1. rock salt CsBr (space group Fm-3m), external pressure of 2 GPa: GGA-PBE static dielectric constant 4.9; vs measured: CsBr (Pm-3m) at ambient pressure: static permittivity 6.51 (298 K, at 1 MHz)
2. PbCd4SeTe4 (space group R3m): HSE calculated lowest direct band-gap energy E_dir 1.418 eV
3. Cs3AgO (space group P6_3/mmc), -3% isotropic strain within the (10-10) plane: LDA (remark: doubtful) average electron effective mass 0.51 mₑ
4. LiCo7O8 (space group R-3m): PW91 highest spin moment of any atom 2.473 μB
5. WMo3S8 (space group Imm2), -3% uniaxial strain along [001], other dimensions held: r2SCAN+D3(BJ) strain energy per atom 13.02 meV/atom, stress along the uniaxial loading direction (positive for tension) -7.858 GPa
6. Zr2TaTiSi4 (space group Pm), +3% [100] uniaxial strain: GGA-PBEsol a-axis lattice constant 5.293 angstrom, unit cell dimension b 3.695 angstrom, cell length c 6.644 angstrom, mass density 6.692 g/cm³, average distance from each atom to its closest neighbor 2.535 angstrom, shortest Zr nearest-neighbour distance 2.690 angstrom
7. Na3Co4Si4 (space group I-43m): GGA-PBE highest spin moment of any atom 0.000 μB
8. CdZn2S3 (space group I-4m2), +1% isotropic strain within the (001) plane: GGA-PBE strain energy per atom 0.970 meV/atom, average in-plane normal stress (+ tensile, − compressive) 0.709 GPa
9. 2H-SnS2, -0.8% isotropic strain within the (0001) plane: GW (G0W0@PBE) calculated lowest direct band-gap energy E_dir 2.669 eV; vs measured: unstrained SnS2 (CdI2 type (C6), P-3m1): smallest direct gap 2.88 eV (direct transition, optical absorption)
10. Zn2SeTe (space group P3m1): GGA-PBEsol average volume per atom 25.2 Å³ per atom
11. TaWCrN3 (space group P-6): MACE-MPA-0 (machine-learned potential) E_f -0.41 eV atom⁻¹
12. LiLaSb2O7 (space group I-4m2): MACE-MPA-0 (machine-learned potential) (remark: without LO-TO splitting) maximum zone-center phonon frequency (no LO-TO splitting) 763 1/cm
13. PbGe7 (space group Amm2): GFN1-xTB (tight binding) (remark: without LO-TO splitting) maximum zone-center phonon frequency (no LO-TO splitting) 227 1/cm
14. 4H-Cu (space group P63/mmc), +1% uniaxial strain along [11-20]: LDA total DOS at the Fermi energy 0.303 states/eV per atom, ⟨v_F⟩ 9.849 10⁵ m/s, strain energy per atom 0.418 meV/atom, stress along the uniaxial loading direction (positive for tension) 1.429 GPa
15. Pt3Zn3SnSb (space group Pmm2), under biaxial strain of +1.5% in the (100) plane, other dimensions fixed: GGA-PBE average distance from each atom to its closest neighbor 2.694 angstrom, shortest Sb nearest-neighbour distance 2.714 angstrom, d_max from Sb to its first coordination shell 3.122 angstrom
16. hexagonal close-packed Ru, -1.2% isotropic strain within the (11-20) plane: MACE-MPA-0 (machine-learned potential) average volume per atom 13.6 Å³ per atom; vs measured: unstrained Ru (P63/mmc): volume 13.57 Å³/atom (diffraction)
17. HfNbCN (space group P4/mmm): GGA-PBEsol average volume per atom 11.2 Å³ per atom
18. Zr3TiN4 (space group Pm-3m): GGA-PBE density of electronic states g(E) within roughly 0.2 eV on either side of the Fermi level 0.399 states/eV per atom
19. MnNiF4 (space group Cmmm): GGA-PBEsol d_max from Ni to its first coordination shell 2.033 angstrom
20. Zr2Ti3N5 (space group C2/m), -0.75% biaxial strain in the (001) plane: LDA average volume per atom 10.0 Å³ per atom
21. WMo2S6 (space group Cm), +0.75% [010] uniaxial strain: GFN1-xTB (tight binding) average volume per atom 17.4 Å³ per atom
22. BiRuTi2O6 (space group R3): SCAN (remark: doubtful: it includes the strain energy of another functional's geometry) E_f -2.14 eV atom⁻¹
23. Ba2BiTaO6 (space group P4/mmm), external pressure of 8 GPa: LDA (remark: doubtful) density of electronic states g(E) within roughly 0.2 eV on either side of the Fermi level 0.107 states/eV per atom
24. V2N (space group R-3m): r²SCAN average volume per atom 10.5 Å³ per atom
25. K2MgHfO4 (space group C2/m), +2% [001] uniaxial strain: GGA-PBE average electron effective mass 0.83 mₑ
26. K4CrPtF12 (space group R-3m), under biaxial strain of +1.5% in the (0001) plane, other dimensions fixed: GGA-PBE average distance from each atom to its closest neighbor 2.148 angstrom, shortest F nearest-neighbour distance 1.845 angstrom, d_max from F to its first coordination shell 1.964 angstrom
27. PtCuOSe (space group R3m), -0.5% isotropic strain within the (10-10) plane: PET-OMAD-S (machine-learned potential) average volume per atom 13.9 Å³ per atom
28. SrTiO3 (space group P63/mmc), +2.4% biaxial strain in the (0001) plane: GGA-PBE directional harmonic mean hole mass ⟨1/m_h*⟩⁻¹ 1.483 mₑ
29. rhombohedral Bi2Se3 (space group R-3m), -0.8% isotropic strain within the (0001) plane: PBE+D3(BJ) average volume per atom 28.0 Å³ per atom; vs measured: unstrained Bi2Se3 (R-3m): volume 28.38 Å³/atom (diffraction)
30. InAlSe2Te (space group Cm), -0.75% [100] uniaxial strain: PBE+D3(BJ) density of electronic states g(E) within roughly 0.2 eV on either side of the Fermi level 0.149 states/eV per atom, strain energy per atom 0.276 meV/atom, stress along the uniaxial loading direction (positive for tension) -0.419 GPa
31. GaAlN2 (space group P3m1), +2% biaxial strain in the (11-20) plane, other dimensions held: HSE06@PBE calculated lowest direct band-gap energy E_dir 3.775 eV
32. klockmannite CuSe: LDA density of electronic states g(E) within roughly 0.4 eV on either side of the Fermi level 0.306 states/eV per atom